DFT results

Within PET-OMat-S (machine-learned potential), Li2H2SbCl (space group Pm, No. 6) (external pressure of 2.5 GPa) is found to have a mean atomic volume of 16.3 Å^3/atom.

Within DFT-LDA, B3P2As (space group I-4m2, No. 119) (uniaxial strain ∥ [100]: -1%) (remark: doubtful) is found to have a conduction-band effective mass of 0.33 mₑ.

Within DFT-LDA, an atomically thin sheet of Ge2SeTe (uniaxially strained in-plane by -2%, normal to a shortest lattice vector) is found to have a direction-averaged hole mass mh (harmonic mean) of 0.158 mₑ.

ZnSe (space group P63mc, No. 186) (cell parameters taken from ZnS) was studied in GGA-PBEsol, where its C33 equals 186.6 GPa and its C44 equals 17.88 GPa.

Fe2Ta2O6F (space group Imma, No. 74) was studied in PBE+U, where its mean atomic volume equals 11.9 Å^3/atom.

Within HSE, Ga8P3As5 (space group P2, No. 3) is found to have a calculated E_gap of 1.89 eV.

Within GGA-PBE, monoclinic NiP2 (space group C2/c, No. 15) is found to have a softest optical mode frequency at q = 0 (negative if unstable) of 107.2 cm^-1.

CrCa2O2Cl2 (space group I4/mmm, No. 139) was studied in SevenNet-0 (machine-learned potential) (remark: not the ground state), where its softest optical mode frequency at q = 0 (negative if unstable) equals -51.04 cm^-1.

beta-MoGe2 (space group I4/mmm) (-1% biaxial strain in the (001) plane) was studied in r²SCAN, where its mean atomic volume equals 14.8 Å^3/atom. Experimentally, unstrained MoGe2 (Pnma) has a volume of 15.65 Å³/atom (diffraction).

Within GGA-PBE, PtCrK4F12 (space group R-3m, No. 166) (+1% (0001) biaxial strain) is found to have a (0001) out-of-plane strain of -0.908 %.

Sc5AlN6 (space group Cm) was studied in r²SCAN, where its calculated direct band gap equals 1.999 eV.

In2B3N3P2 (space group Cm, No. 8) (external pressure of 5 GPa) was studied in WC, where its conduction-band effective mass equals 0.47 mₑ.